With r2SCAN+D4, we obtain for a neutral vacancy on the sulfur sublattice (V_S) in trigonal Cd2OS (space group P3m1, trigonal) (36 atoms per supercell) a calculated maximum bandgap in the neighbourhood of the Fermi energy of 0.665 eV and a calculated HOMO-LUMO gap of 0.665 eV.
With BEEF-vdW, we obtain for a neutral vacancy on the nitrogen sublattice (V_N) (3-fold site) in monoclinic SrGeN2 (space group P2_1/c, monoclinic) (32 atoms per supercell) a calculated maximum bandgap in the neighbourhood of the Fermi energy of 1.186 eV and a calculated HOMO-LUMO gap of 0.309 eV.
Calculations on a 2D form of ZrSnSe4 with HSE06 yield a calculated maximum bandgap in the neighbourhood of the Fermi energy of 1.188 eV and a calculated HOMO-LUMO gap of 1.188 eV.
Calculations on P substituting for O (5-fold site) in Sr2ZrO4 (space group Pbam) (1 in 16) with HSE06 yield a calculated maximum bandgap in the neighbourhood of the Fermi energy of 1.537 eV, a calculated HOMO-LUMO gap of 1.537 eV, a total spin magnetic moment of the cell of 1 Bohr magnetons and a highest spin moment of any atom of 0.555 Bohr magnetons.
Calculations on Ga substituting for Zn (site 1 of 2) in Cd3ZnS4 (space group P3m1) (1 in 6) with r2SCAN+rVV10 yield a calculated maximum bandgap in the neighbourhood of the Fermi energy of 1.281 eV and a calculated HOMO-LUMO gap of 0.000 eV.
Calculations on triclinic Ga4Al3Sb7 (space group P1, triclinic) with r2SCAN yield a calculated maximum bandgap in the neighbourhood of the Fermi energy of 1.050 eV and a calculated HOMO-LUMO gap of 1.050 eV.
Calculations on Sb substituting for Se in MgZnSeTe (space group R3m) (1 in 7) with HSE06 yield a calculated maximum bandgap in the neighbourhood of the Fermi energy of 1.534 eV, a calculated HOMO-LUMO gap of 0.781 eV, a total spin magnetic moment of the cell of 1 Bohr magnetons and a highest spin moment of any atom of 0.387 Bohr magnetons.
Calculations on iodine on the chlorine site (I_Cl) in rhombohedral Ba2AuO2Cl (space group R-3m, rhombohedral) (substitution level 1/7) with BEEF-vdW yield a calculated maximum bandgap in the neighbourhood of the Fermi energy of 2.489 eV and a calculated HOMO-LUMO gap of 2.489 eV.
Calculations on tungsten on the hafnium site (W_Hf) in tetragonal perovskite SrHfO3 (substitution level 1/6) with r2SCAN+D3(BJ)-ATM yield a calculated maximum bandgap in the neighbourhood of the Fermi energy of 2.772 eV and a calculated HOMO-LUMO gap of 0.000 eV. Measurements on undoped SrHfO3 (cubic perovskite, Pm-3m) find a band gap of 6.1 eV.
Calculations on S substituting for Se (next to 1 Cu and 2 In) in CuIn4AlSe8 (space group P-42m) (1 in 16) with mBEEF yield a calculated maximum bandgap in the neighbourhood of the Fermi energy of 0.727 eV and a calculated HOMO-LUMO gap of 0.727 eV.
With HISS, we obtain for orthorhombic GaAlNP (space group Pmn2_1, orthorhombic) a calculated maximum bandgap in the neighbourhood of the Fermi energy of 1.064 eV and a calculated HOMO-LUMO gap of 1.064 eV.
With r2SCAN, we obtain for a neutral boron interstitial (B_i) in rhombohedral Al3B2P5 (space group R3m, rhombohedral) (30 atoms per supercell) (remark: doubtful: the moment doesn't fit the electron count, so bands are partly filled on this k-mesh) a calculated maximum bandgap in the neighbourhood of the Fermi energy of 0.583 eV and a calculated HOMO-LUMO gap of 0.000 eV.
Calculations on trigonal CdZn5S4Te2 (space group P3m1, trigonal) with HSE06 yield a calculated maximum bandgap in the neighbourhood of the Fermi energy of 1.136 eV and a calculated HOMO-LUMO gap of 1.136 eV.
Calculations on Br substituting for Se (site 4 of 4) in MgCd2SSe2 (space group Cm) (1 in 12) with HSE06 yield a calculated maximum bandgap in the neighbourhood of the Fermi energy of 1.987 eV and a calculated HOMO-LUMO gap of 0.000 eV.
With PBEsol, we obtain for a neutral tin antisite on the aluminum site (Sn_Al) in orthorhombic SnAl2O4 (space group Ama2, orthorhombic) (42 atoms per supercell) (remark: doubtful) a calculated maximum bandgap in the neighbourhood of the Fermi energy of 1.496 eV.
Calculations on a neutral mercury antisite on the cadmium site (Hg_Cd) (site 3 of 4) in monoclinic Cd4Hg3ZnS8 (space group Pm, monoclinic) (32 atoms per supercell) with r2SCAN+SOC yield a calculated maximum bandgap in the neighbourhood of the Fermi energy of 0.730 eV and a calculated HOMO-LUMO gap of 0.730 eV.
With HSE06, we obtain for monoclinic Na5GaGe2 (space group P2_1/m, monoclinic) a calculated maximum bandgap in the neighbourhood of the Fermi energy of 0.350 eV and a calculated HOMO-LUMO gap of 0.350 eV.
With r2SCAN, we obtain for a neutral vacancy on the arsenic sublattice (V_As) (site 5 of 5) in monoclinic In5GaAs5Sb (space group Cm, monoclinic) (36 atoms per supercell) a calculated maximum bandgap in the neighbourhood of the Fermi energy of 0.440 eV and a calculated HOMO-LUMO gap of 0.000 eV.
Calculations on arsenic on the sulfur site (As_S) (next to 2 Hg, 1 Mg and 1 Zn) in monoclinic Mg2Hg2ZnS5 (space group Cm, monoclinic) (substitution level 1/15) with HSE06 yield a calculated maximum bandgap in the neighbourhood of the Fermi energy of 1.623 eV and a calculated HOMO-LUMO gap of 0.000 eV.
Calculations on lead on the magnesium site (Pb_Mg) in ilmenite-type MgSiO3 (substitution level 1/8) with HISS yield a calculated maximum bandgap in the neighbourhood of the Fermi energy of 6.327 eV and a calculated HOMO-LUMO gap of 6.327 eV. In experiments on undoped MgSiO3 (enstatite, Pbca), the band gap is 8.8 eV (300 K, normal-incidence specular reflectance).
Calculations on a neutral sulfur antisite on the selenium site (S_Se) (site 3 of 3) in monoclinic In8Te3Se3S2 (space group Pm, monoclinic) (32 atoms per supercell) with DD-r2SCANH yield a calculated maximum bandgap in the neighbourhood of the Fermi energy of 1.421 eV and a calculated HOMO-LUMO gap of 1.421 eV.
With ωB97X, we obtain for cesium on the potassium site (Cs_K) in monoclinic KIBr6 (space group C2/m, monoclinic) (substitution level 1/4) a calculated maximum bandgap in the neighbourhood of the Fermi energy of 5.991 eV and a calculated HOMO-LUMO gap of 5.991 eV.
Calculations on a neutral germanium interstitial (Ge_i) in orthorhombic ordered Ge0.6Si0.4 (space group Imm2, orthorhombic) (30 atoms per supercell) with rev-vdW-DF2 yield a calculated maximum bandgap in the neighbourhood of the Fermi energy of 0.248 eV and a calculated HOMO-LUMO gap of 0.000 eV. As measured, Ge0.6Si0.4 (alloy, amorphous) has an optical gap of 1.53 eV (film, hydrogenated (about 10 at.% H), E04 gap (absorption 10^4 cm-1), photothermal deflection spectroscopy).
With HSE06, we obtain for high-pressure delta-V2O5 a calculated maximum bandgap in the neighbourhood of the Fermi energy of 2.782 eV and a calculated HOMO-LUMO gap of 2.782 eV. Measurements on V2O5 (orthorhombic Pmmn) find an optical gap of 2.08 eV (powder, 300 K, UV-vis diffuse reflectance).